First-principles data

compound	symmetry	case	lab value	theory	remark	result
Ba5Sb2OTe	No. 123	-	-	GGA-PBEsol	-	direction-averaged hole mass m_h (harmonic mean) 0.203 mₑ; shear modulus (VRH average) 19.68 GPa; VRH Young's modulus 49.84 GPa; elastic constant C11 70.32 GPa; elastic constant C12 21.18 GPa
TiIrCo2	No. 123	-	-	PET-OMat-S (machine-learned potential)	without LO-TO splitting	highest phonon wavenumber at q = 0 (without LO–TO splitting) 263 cm^-1
ScAgZnAl	F-43m	+2% biaxial strain in the (001) plane	-	r2SCAN meta-GGA	-	average v_F 8.135 10⁵ m/s; energy relative to the unstrained structure 3.098 meV atom⁻¹; ⟨σ_∥⟩ (tension positive) 1.818 GPa
Sr2Cd2SiGe	No. 99	-	-	optPBE-vdW	-	E_f -0.4 eV per atom
K3LuV2O8	P-3m1	-	a = 5.855, c = 7.578 Å (293 K, diffraction)	r2SCAN meta-GGA	-	lattice parameter a 5.865 angstrom; unit cell dimension c 7.487 angstrom; calculated density 3.888 g/cm³; nearest-neighbor distance averaged over all atoms 1.950 angstrom
zinc-blende InP	F-43m	-2.25% biaxial strain in the (110) plane, other dimensions held	unstrained InP (zincblende, F-43m): band gap = 1.34 eV (300 K, direct)	CAM-B3LYP	-	calculated minimum direct band gap 4.014 eV
BaSrZn2O4	Pmn21	-	-	r2SCAN+D4	-	ε_∞ (isotropic average) 4.009; long-wavelength refractive index n_∞ averaged over polarisation directions 2.002
In2GaAl2As5	No. 160	P = 1 GPa	-	B1WC	-	calculated energy gap 1.1 eV
Sr5CdO6	No. 12	-	-	HSE06+BSE	-	refractive index at 589 nm including excitonic effects 2.120
SrMg4Sc	No. 216	-	-	BEEF-vdW	-	incompressibility 34 GPa
Mg6TeS5	No. 6	-	-	r2SCAN meta-GGA	-	ε_∞ (isotropic average) 4.032; long-wavelength refractive index n_∞ averaged over polarisation directions 2.008
CdHg2Zn2Se5	No. 160	-	-	GGA-PBEsol	-	min. optical phonon freq. at Γ (imag. as negative) 18.80 cm^-1
ScCuCoGa	F-43m	-	-	HSE06 hybrid DFT	doubtful: a missing or small moment may come from starting with too little spin, or none	electronic DOS in a window of about ±0.2 eV centered on the Fermi energy 0.591 states/eV per atom; average v_F 4.692 10⁵ m/s; shear modulus (VRH average) 38.33 GPa; VRH Young's modulus 104.9 GPa; elastic constant C11 152.1 GPa; elastic constant C12 122.9 GPa
Nb3In	No. 223	(110)-plane biaxial strain: -1%	unstrained Nb3In (Pm-3n): volume = 18.64 Å³/atom (diffraction)	r2SCAN+SOC	-	mean atomic volume 19 Å³/atom
cubic MgTi2O4	-	-	-	GGA-PBEsol	without LO-TO splitting	highest phonon wavenumber at q = 0 (without LO–TO splitting) 645 cm^-1
c-Hf3N4	-	uniaxial [110] strain of +1.5%	unstrained Hf3N4 (I-43d): volume = 10.75 Å³/atom (diffraction)	GGA-PBEsol	-	mean atomic volume 11 Å³/atom